Formula & Symmetry & System & expt. & Functional & Remark & Result \\
\hline
trigonal Co7Al2Ru3 & P3m1 & - & - & PET-OMat-S (machine-learned potential) & - & polycrystalline shear modulus in the Voigt-Reuss-Hill approximation 105.6 GPa; isotropic Young's modulus in the Voigt–Reuss–Hill (VRH) scheme 266.4 GPa; stiffness matrix element C11 328.5 GPa; stiffness matrix element C12 126.6 GPa; stiffness matrix element C13 102.5 GPa; stiffness matrix element C33 356.4 GPa \\
monoclinic C8H4N2 & P21/c & pressurized to 3 GPa & - & evGW@r2SCAN & - & calculated energy gap 5.7 eV \\
orthorhombic PbCO3 & Pmmn & pressurized to 8 GPa & PbCO3 (Pnma) at ambient pressure: band gap = 4.4 eV & revTPSS & - & calculated energy gap 3.5 eV \\
tetragonal SnSr2O4 & P42/ncm & -0.5% strain applied along the [001] axis & - & PBEsol & - & median energy of optical excitations 8.427 eV; E(ε) − E(0) 0.198 meV per atom; uniaxial stress (+ tensile, − compressive) -0.751 GPa \\
hexagonal Zn3Pd2Ce & P6/mmm & fixed CeFe2Zn3 cell & - & r2SCAN & - & magnetic moment 0.2 μB per atom \\
GdCuSi & P4/nmm & - & - & PET-OMat-S (machine-learned potential) & - & V/N 19 Å3/atom \\
tetragonal ordered Hg0.2Mg0.8S & I-4 & uniaxially strained by +4.5% along [110], zero transverse strain & - & PBEsol & - & electron effective mass m* 0.25 mₑ \\
trigonal MoLi2F6 & P312 & -1.5% (0001) biaxial strain & - & rSCAN & - & magnetic moment 0.2 μB per atom \\
rhombohedral Pd8CeLa3Cd4 & R-3m & - & - & PBEsol & - & ρ 9.192 g/cm3; ⟨dNN⟩ 2.793 Å; cell parameter a 9.247 Å; unit cell dimension c 13.60 Å; mean distance between the cerium site and the 8 closest atoms 3.012 Å \\
tetragonal FeLaSi & P4/nmm & -1.5% (100) biaxial strain & - & LDA & - & DOS within ~0.2 eV of EF 0.890 states/eV per atom \\
monoclinic ordered In0.5Al0.5Se0.25S0.75 & C2/m & C2/m chemical order, 40% hetero-pairs & - & r2SCAN & - & formation energy per atom -0.9 eV atom⁻¹ \\
monoclinic AgCoLa2 & P2/m & - & - & MVS & - & calculated energy gap 0.0 eV \\
1T-SiTe2 & P-3m1 & +3% uniaxial strain along [11-20], other dimensions held & - & BEEF-vdW & - & calculated energy gap 0.0 eV \\
CdS & P63mc & - & CdS (wurtzite, P63mc): hole mass = 0.8 m_e & PBEsol & - & hole effective mass mh* harmonically averaged over directions 0.288 mₑ \\
rhombohedral LaCsS2 & R-3m & -0.8% (11-20) biaxial strain & - & r2SCAN & - & E(ε) − E(0) 1.100 meV per atom; average in-plane stress (tensile positive) -0.637 GPa \\
tetragonal Ni2MgO4 & I41/a & AFM stacking of FM (110) layers & - & PBEsol & - & magnetic moment 0.0 μB per atom \\
Au9InSn2 & P-6m2 & - & - & r2SCAN & - & DOS within ~0.4 eV of EF 0.319 states/eV per atom \\
monoclinic AgCuO3 & C2 & - & - & MS0 & - & calculated Eg^dir 0.835 eV \\
monoclinic GeIBr2 & C2/m & - & - & MGGAC & - & hole effective mass mh* harmonically averaged over directions 2.142 mₑ \\
tetragonal CoFeTiSi & P4222 & - & - & PBEsol+DMFT & - & maximum PM-phase persistent d-shell moment 0.309 Bohr magnetons; largest instantaneous d-shell moment m_inst 1.666 Bohr magnetons; effective mass enhancement 1.488 \\
NiGe & P63/mmc & - & - & HSE06 & - & DOS within ~0.2 eV of EF 0.352 states/eV per atom; average Fermi velocity 9.531 10⁵ m/s \\
2H-TaTe2 & - & - & - & rVV10 & - & DOS within ~0.2 eV of EF 1.000 states/eV per atom \\
tetragonal Ir2SrSiGe & I4mm & - & - & HSE06 & - & lowest Γ-point phonon frequency excluding acoustic modes (imaginary reported as negative) 128.2 1/cm \\
rhombohedral VRbS2 & R-3m & - & - & PET-OMat-S (machine-learned potential) & - & bulk elastic modulus 52 GPa \\
monoclinic In3Y2LaSe6 & C2/m & C2/m chemical order, 67% hetero-pairs & - & HSE06 & - & cell parameter a 7.308 Å; b-axis length 12.64 Å; unit cell dimension c 8.089 Å; ρ 5.287 g/cm3; ⟨dNN⟩ 2.982 Å \\
trigonal ordered Sn0.4375Ge0.4375Si0.125 & P3m1 & -3% (10-10) biaxial strain & - & PBEsol & - & E(ε) − E(0) 19.40 meV per atom; average in-plane stress (tensile positive) -3.654 GPa \\
monoclinic C20H28Cl2O4 & P21/c & - & - & vdW-DF3-opt2 & - & calculated Eg^dir 3.797 eV \\
tetragonal Pt5Mo & P4/mmm & - & - & PBEsol & - & DOS within ~0.2 eV of EF 1.204 states/eV per atom \\
triclinic Sn2AgCu3S4Se2 & P1 & - & - & r2SCAN & - & cell parameter a 6.560 Å; b-axis length 6.810 Å; unit cell dimension c 6.834 Å; ρ 5.157 g/cm3; ⟨dNN⟩ 2.356 Å \\
trigonal SbGa3P4 & P3m1 & - & - & vdW-DF & doubtful: it includes the strain energy of another functional's geometry & formation energy per atom -0.1 eV atom⁻¹ \\
monoclinic NbRbCl6 & C2/m & fixed RbVCl6 cell & - & r2SCAN & doubtful & hole effective mass mh* harmonically averaged over directions 1.438 mₑ \\
C4N5S3 & P-1 & -1% biaxial strain in the (100) plane & unstrained C4N5S3 (P-1): volume = 13.91 Å³/atom (293 K, diffraction) & r2SCAN+D3(BJ) & - & V/N 13 Å3/atom \\